DFT results

1. SrRu2As2 (space group I4/mmm, No. 139): optB88-vdW volume 20.2 Å³/atom
2. YSc2AlN4 (space group I-4m2, No. 119), (001)-plane biaxial strain: -1.5%: DFT-PBEsol volume 11.2 Å³/atom
3. orthorhombic tridymite (silicon dioxide) (space group C2221, No. 20): BKS (force field) volume 14.8 Å³/atom; vs observed: volume 15.08 Å³/atom (diffraction)
4. InAlO3 (space group R3c, No. 161): DFT-PBE volume 10.6 Å³/atom
5. CdZn4Se5 (space group I-4m2): MACE-MPA-0 (machine-learned potential) volume 24.9 Å³/atom
6. TiW7 (space group Cmmm, No. 65): MACE-MPA-0 (machine-learned potential) volume 16.0 Å³/atom
7. MnFeAs (space group P-62m, No. 189), (10-10)-plane biaxial strain: +3%: DFT-PBE volume 13.5 Å³/atom; vs observed: unstrained MnFeAs (P-62m): volume 13.38 Å³/atom (diffraction)
8. Pt2ZnCoO4 (space group P2/m, No. 10), (100)-plane biaxial strain: -2%: DFT-PBEsol volume 10.4 Å³/atom
9. Ge3Si3Sb8 (space group Pm, No. 6): DFT (LDA) volume 31.8 Å³/atom
10. LaYCuS4 (space group I4mm, No. 107), at p = 10 GPa: PET-MAD-S 1.6 (machine-learned potential) volume 18.5 Å³/atom
11. scheelite-type yttrium orthovanadate: DFT-PBEsol volume 11.6 Å³/atom; vs observed: YVO4 (I41/amd): volume 13.28 Å³/atom (diffraction)
12. MnFe2Co (space group Cmmm, No. 65): MEAM (force field) volume 11.7 Å³/atom
13. In4PAs2Sb (space group P3m1, No. 156): MACE-MPA-0+D3(BJ) (machine-learned potential) volume 29.4 Å³/atom
14. GeSiC2 (space group P-4m2, No. 115): DFT-PBEsol volume 11.1 Å³/atom
15. Mg3GeO4 (space group Cm): rev-vdW-DF2 volume 10.9 Å³/atom
16. Cs2SnCdCl6 (space group P4/mmm, No. 123), at p = 8 GPa: DFT (LDA) volume 25.2 Å³/atom